First-principles data

With PW91, we obtain for wurtzite aluminium antimonide in P6_3mc an elastic tensor component C33 of 106.4 GPa and an elastic tensor component C44 of 23.33 GPa.

Experiment gives RbI (Fm-3m) a volume of 49.47 Å³/atom (diffraction). With MS2, we obtain for CsCl-type rubidium iodide in Pm-3m an average volume per atom of 43.5 Å³/atom.